Task: estimate the PBE+D3(BJ) result for KLaSn2O6 [P4/mmm] (remark: doubtful: it includes the strain energy of another functional's geometry).
Answer: formation enthalpy -2.04 eV atom⁻¹

Task: estimate the MS2 result for Ti4STe7 [P3m1] (remark: doubtful: it includes the strain energy of another functional's geometry).
Answer: formation enthalpy -0.71 eV atom⁻¹

Q: What does MACE-MPA-0 (machine-learned potential) give for TaNbO5 [Pmm2] (remark: doubtful)?
A: The formation enthalpy is -2.85 eV atom⁻¹.

Q: What does GGA-PBE give for InGaAlAs3 [P3m1]?
A: The formation enthalpy is -0.33 eV atom⁻¹.

Task: estimate the GGA-PBEsol result for Co4SiGe3 [Pm].
Answer: formation enthalpy -0.36 eV atom⁻¹

Q: What does GGA-PBEsol give for D023 zirconium trialuminide [I4/mmm]?
A: The formation enthalpy is -0.51 eV atom⁻¹.
Experiment gives ZrAl3 (I4/mmm) a formation enthalpy of -206.4 kJ/mol (D023 tetragonal (tI16), 298 K, solution calorimetry in liquid Al).

Task: estimate the PBE+U result for Gd2Ru4In17 [I-42m].
Answer: formation enthalpy -0.02 eV atom⁻¹

Q: What does GGA-PBEsol give for NbSi2C3 [I-4m2]?
A: The formation enthalpy is 0.09 eV atom⁻¹.

Q: What does r²SCAN give for Ti2SiGe [C2/m]?
A: The formation enthalpy is -0.49 eV atom⁻¹.

Task: estimate the rev-vdW-DF2 result for NbHfSe2Te2 [P2/m].
Answer: formation enthalpy -0.81 eV atom⁻¹

Q: What does PET-OMAD-S (machine-learned potential) give for Sc2Ge2Te5 [P3m1] (P3m1 atomic arrangement with 14% mixed pairs) (remark: doubtful: it includes the strain energy of another functional's geometry)?
A: The formation enthalpy is -0.66 eV atom⁻¹.

Task: estimate the GGA-PBEsol result for monoclinic gadolinium oxide [C2/m].
Answer: formation enthalpy -3.56 eV atom⁻¹
As measured, it has a formation enthalpy of -1820 kJ/mol (powder, 298.15 K, assessed combustion calorimetry).

Q: What does SCAN give for tantalum pentoxide (Ta2O5) [Cmmm] (remark: doubtful: it includes the strain energy of another functional's geometry)?
A: The formation enthalpy is -3.08 eV atom⁻¹.
When Ta2O5 (phase not stated) is measured, the formation enthalpy is -489 kcal/mol, or -3.029 eV/atom (298 K).

Q: What does GGA-PBE give for PbRu2SnO6 [P4/mmm]?
A: The formation enthalpy is -0.86 eV atom⁻¹.

Task: estimate the PBE+U result for CoNiTi2O6 [R3].
Answer: formation enthalpy -2.62 eV atom⁻¹

Q: What does PET-OMAD-S (machine-learned potential) give for PtPdSe4 [P21/c] (remark: doubtful: it includes the strain energy of another functional's geometry)?
A: The formation enthalpy is -0.27 eV atom⁻¹.

Q: What does GGA-PBE give for Zr2SnSiO8 [Pmmm] (remark: doubtful: it includes the strain energy of another functional's geometry)?
A: The formation enthalpy is -2.59 eV atom⁻¹.

Task: estimate the PET-OMAD-S (machine-learned potential) result for ZrRuN2 [R-3m].
Answer: formation enthalpy -0.89 eV atom⁻¹

Task: estimate the PBEsol+D3(BJ) result for magnesium phosphide (Mg3P2) [P-3m1] (remark: doubtful: it includes the strain energy of another functional's geometry).
Answer: formation enthalpy -0.66 eV atom⁻¹
Experimentally, Mg3P2 (Ia-3) has a formation enthalpy of -464 kJ/mol (298 K).

Task: estimate the PET-OMat-S (machine-learned potential) result for PbSi3C2Ge2 [P3m1] (remark: doubtful: it includes the strain energy of another functional's geometry).
Answer: formation enthalpy 0.23 eV atom⁻¹

Q: What does GGA-PBE give for MoNb2CN2 [P-6m2] (remark: doubtful: it includes the strain energy of another functional's geometry)?
A: The formation enthalpy is -0.65 eV atom⁻¹.

Q: What does MACE-MPA-0 (machine-learned potential) give for Pt8GeSi7 [Pm]?
A: The formation enthalpy is -0.66 eV atom⁻¹.

Task: estimate the GGA-PBE result for Fe3Co2Ni [P4/mmm].
Answer: formation enthalpy -0.02 eV atom⁻¹

Task: estimate the GGA-PBEsol result for Nb5C6 [P63/mcm].
Answer: formation enthalpy -0.14 eV atom⁻¹